Calculated properties

Ag2IrMg2 (#139) by r²SCAN → V/N 16.4 Å³/atom
Pd3Ni (#25) by r²SCAN → V/N 14.2 Å³/atom
Ti2CuSe4 (#227) by r²SCAN → V/N 20.8 Å³/atom
CuCaBaF7 (#14) by r²SCAN → V/N 13.9 Å³/atom
AmHF10B2 (#11) by r²SCAN → V/N 12.1 Å³/atom
CsNaGe2 (P21/c) by r²SCAN → V/N 32.3 Å³/atom
Mn2Bi3O7 (#8) by r2SCAN+U → V/N 14.2 Å³/atom
PdBaGe (#198) by r²SCAN → V/N 26.3 Å³/atom
V6FeIr (Pm-3) by r²SCAN → V/N 13.0 Å³/atom
Rh3FeMg2 (#123) by r²SCAN → V/N 14.3 Å³/atom
Cu2Pt2La3Ge4 (#71) by r²SCAN → V/N 20.8 Å³/atom
FeMg2CaH8 (#164) by r²SCAN → V/N 8.7 Å³/atom
vanadium diselenide (VSe2) (#166) by r2SCAN+rVV10 → V/N 21.0 Å³/atom
MnSiB2O6 (#148) by r2SCAN+U → V/N 8.7 Å³/atom
ZrBaBr6 (#12) by r2SCAN+rVV10 → V/N 34.3 Å³/atom
Ir2NiCa2 (#71) by r²SCAN → V/N 19.7 Å³/atom
Pb3Cd3Y2 (#47) by r²SCAN → V/N 25.7 Å³/atom
LiMnPO4 (Pnma) by r2SCAN+U → V/N 10.8 Å³/atom [expt.: volume 10.81 Å³/atom (diffraction)]
ThMnBr (#164) by r2SCAN+rVV10 → V/N 27.6 Å³/atom
β-Zn3(PO4)2 (P21/c) by r²SCAN → V/N 11.7 Å³/atom [expt.: Zn3(PO4)2 (C2/c): volume 12.80 Å³/atom (diffraction)]
Al5CuMo2 (#123) by r²SCAN → V/N 14.5 Å³/atom
Be2MgPuH8 (#147) by r²SCAN → V/N 9.4 Å³/atom
Zn4Sr3Ge4 (#71) by r²SCAN → V/N 22.4 Å³/atom
C11H8ClN3O (P-1) by r2SCAN+rVV10 → V/N 10.0 Å³/atom [expt.: volume 10.79 Å³/atom (298 K, diffraction)]
MnPaAsO6 (P-31c) by r2SCAN+U → V/N 12.2 Å³/atom
Sr6Ge2NF (#225) by r2SCAN+rVV10 → V/N 26.3 Å³/atom
CuSbS (#62) by r²SCAN → V/N 22.5 Å³/atom
Na2Pb2(CO3)3 (Amm2) by r²SCAN → V/N 14.1 Å³/atom
filled skutterudite Os4YP12 by r²SCAN → V/N 15.5 Å³/atom
La6P5 (C2/m) by r2SCAN+rVV10 → V/N 29.6 Å³/atom
MnSrSb2 (#129) by r2SCAN+rVV10 → V/N 27.9 Å³/atom
InPt4Sc5 (#123) by r²SCAN → V/N 18.7 Å³/atom